DFT results

r²SCAN+rVV10 predicts that TlAg$_2$IBr$_2$ (space group No. 11) has an electric field gradient V$_{zz}$ at Tl of -4.32 ×10²¹ V/m², an EFG asymmetry (Tl) of 0.43, an electric field gradient V$_{zz}$ at Ag of 2.78 ×10²¹ V/m², an EFG asymmetry (Ag) of 0.45, an electric field gradient V$_{zz}$ at I of 29.8 ×10²¹ V/m² and an EFG asymmetry (I) of 0.28. r²SCAN gives SrCrN$_3$ (space group No. 63) a Sr 4d projected DOS at the Fermi level (states/eV per Sr atom) of 0.028, a Cr 3d projected DOS at the Fermi level (states/eV per Cr atom) of 0.14 and a N 2p projected DOS at the Fermi level (states/eV per N atom) of 0.074. r²SCAN+U predicts that ZnCr$_2$TiO$_6$ (space group No. 146) has an electron effective mass of 4.30 m0. r²SCAN+rVV10 gives CsRhUSe$_3$ (space group No. 63) a Rh-site μ$_{spin}$ magnitude (incl. SOC) of 0.24 μ_B and a U-site μ$_{spin}$ magnitude (incl. SOC) of 1.40 μ_B. r²SCAN predicts that CaMg$_3$ (space group No. 63) has an electronic density of states at the Fermi level N(E$_F$) of 0.52 per eV per atom. r²SCAN+rVV10 gives C9H15NO7 (space group P21) an electric field gradient V$_{zz}$ at N of 2.30 ×10²¹ V/m², an EFG asymmetry (N) of 0.53, a magnitude of C$_Q$(N) of 1.14 MHz and a highest NQR transition frequency for N of 1.00 MHz. r²SCAN gives CaMg2FeH8 (space group P-3m1) a stiffness matrix element C$_{11}$ of 139 GPa, a stiffness matrix element C$_{12}$ of 26.2 GPa, a stiffness matrix element C$_{13}$ of 25.8 GPa, a stiffness matrix element C$_{33}$ of 107 GPa, a stiffness matrix element C$_{44}$ of 49.7 GPa and a stiffness matrix element C$_{14}$ of 1.2 GPa. r²SCAN gives BaIrPdGe2 (space group I-4m2) a mean net atomic charge of Ba from Bader analysis of 1.31 e, a mean net atomic charge of Ir from Bader analysis of -0.80 e, a mean net atomic charge of Pd from Bader analysis of -0.41 e and a mean net atomic charge of Ge from Bader analysis of -0.05 e. r²SCAN+rVV10 gives MnTaTe$_2$ (space group No. 64) a V/N of 24.1 Å³ per atom. GW (G0W0@r²SCAN) gives 21H-silicon carbide a theoretical min. direct gap of 4.11 eV, a Z factor at the valence band edge of 0.80 and a Z factor at the conduction band edge of 0.83. Experimentally, SiC (3C, F-43m) has a smallest direct gap of 6.0 eV (298 K). r²SCAN predicts that potassium pentafluoroantimonate(III) (K$_2$SbF$_5$) (space group No. 63) has a V/N of 16.9 Å³ per atom. In the lab, it shows a volume of 17.45 Å³/atom (diffraction). r²SCAN predicts that NiPt2Sn8 (space group P-1) has an electric field gradient V$_{zz}$ at Ni of 2.14 ×10²¹ V/m², an EFG asymmetry (Ni) of 0.52, a magnitude of C$_Q$(Ni) of 8.38 MHz and a highest NQR transition frequency for Ni of 4.37 MHz. r²SCAN gives Ni$_3$Sb (space group No. 221) a free-carrier plasma energy without interband screening of 4.20 eV, a lowest plasmon energy of 16.76 eV, a localized surface plasmon resonance quality factor −ε$_1$/ε$_2$ at 633 nm of 0.47, a fraction of incident sunlight absorbed by an opaque specimen of 41 %, a luminous transmittance of a 10 nm thick film of 28 % and a mean imaginary part of the interband dielectric function from 800 to 2500 nm of 33. r²SCAN gives HfCo$_4$Pd (space group No. 216) a color coordinate L* of 80, a color coordinate a* of 0.00, a yellowness (b*) of 3 and a CIELAB chroma C* of 3. r²SCAN+U predicts that KMnPO$_3$F$_3$ (space group No. 14) has an effective density of states in the valence band at 300 K of 1e+20 cm^-3, a ΔE to next VB (same spin) of 0.00 eV and an energy separation between the spin-up and spin-down valence-band maxima of 1.13 eV. r²SCAN predicts that Hf3Zr3MnSn2 (space group P-62m) has a Hf–Mn nearest-neighbor distance of 2.64 Å, a Hf–Sn nearest-neighbor distance of 3.00 Å and a Zr–Sn nearest-neighbor distance of 3.03 Å.